formula  symmetry  case  experimental value  method  remark  result
carbon dioxide  #136  at 1 GPa  -  DD-r2SCANH  -  theoretical direct band gap 12.32 eV
Ca1 Cl6 Ti1  #166  -  -  HSE06  -  theoretical direct band gap 3.508 eV
Be1 Mg2 Se1 Te4 Zn2  #8  -  -  r2SCAN  -  theoretical direct band gap 1.869 eV
MgBeZn4S6  Cm  -  -  r2SCAN0  -  theoretical direct band gap 4.885 eV
SnGeO2  Pc  +1% biaxial strain in the (010) plane, other dimensions held  -  DD-RSH-CAM  -  theoretical direct band gap 3.002 eV; median optical transition energy E_med 5.989 eV
C9H3BCl4F2N2  P-1  at 3 GPa  -  LDA  -  theoretical direct band gap 1.423 eV
Ba1 Bi1 Cu1 S2 Se1  #63  -  -  BLYP  -  theoretical direct band gap 1.262 eV
ordered In0.5Ga0.5N  #160  [11-20]–[1-100] shear strain: +2.4%  In0.5Ga0.5N (alloy, wurtzite, P63mc): band gap 1.75 eV (film, 295 K, optical absorption)  PBEsol  doubtful: the gap is so narrow that the bands may be crossed or inverted  theoretical direct band gap 0.128 eV
Hg2 S1 Te2 Zn1  #119  -  -  HSE06  -  theoretical direct band gap 0.629 eV
chalcopyrite CuGaS2  I-42d  -2% uniaxial strain along [110]  unstrained CuGaS2 (chalcopyrite, I-42d): band gap 2.44 eV  HSE06  -  theoretical direct band gap 2.246 eV; strain energy Es 2.547 meV per atom; applied uniaxial stress (σ > 0 for tension) -2.193 GPa
strontium nickelate  #186  biaxial ε∥ = -2.25%, (11-20) plane  -  SCAN0  -  theoretical direct band gap 4.199 eV
scheelite-type BaMoO4  I41/a  -3% biaxial strain in the (001) plane  unstrained BaMoO4 (scheelite, I41/a): optical gap 4.3 eV (powder, solid-state synthesis at 900 C, crystallite size 154 nm, UV-Vis absorption)  PBEsol  -  theoretical direct band gap 4.138 eV
SnB2TiO6  R-3  -  -  r2SCAN0  -  theoretical direct band gap 4.178 eV
Cd2 Cs1 Na1 P2  #99  in the unit cell of CsNaMg2P2  -  PBEsol  -  theoretical direct band gap 0.352 eV
C2H6Cl5TaS  #36  -  -  DSH  -  theoretical direct band gap 5.124 eV
C7H8S  #4  -  -  rMS-RPBEl  -  theoretical direct band gap 4.098 eV
Ge3 Pb1 Te4  #160  at 3 GPa  -  QSGW  -  theoretical direct band gap 0.752 eV; median optical transition energy E_med 2.149 eV
Cd3 Mg1 S2 Te2  #25  biaxial ε∥ = -0.8%, (100) plane  -  HSE06  -  theoretical direct band gap 1.665 eV
Ga5AlP3As3  P3m1  -  -  HSE06  -  theoretical direct band gap 1.839 eV
SiO2  P6222  +0.8% uniaxial strain along [0001]  unstrained SiO2 (P42/mnm): optical gap 8.75 eV (single crystal, 290 K, optical absorption threshold)  HSE06@PBE  -  theoretical direct band gap 7.688 eV
LiLu2NbO6  P21/c  +1.6% biaxial strain in the (010) plane  -  r2SCAN  -  theoretical direct band gap 4.051 eV
cotunnite hafnium dioxide  #62  +2% axial strain in the [010] direction  unstrained HfO2 (monoclinic, P21/c): smallest direct gap 5.61 eV (powder, 300 K, diffuse reflectance)  SCAN  -  theoretical direct band gap 4.097 eV
Li2CaGeSe4  I-42m  on the lattice of Li2PbGeSe4  -  HSE06  -  theoretical direct band gap 2.239 eV
Ca1 Ge1 N4 Si1 Zn1  #82  biaxial ε∥ = +1%, (001) plane  -  GLLB-SC  -  theoretical direct band gap 3.985 eV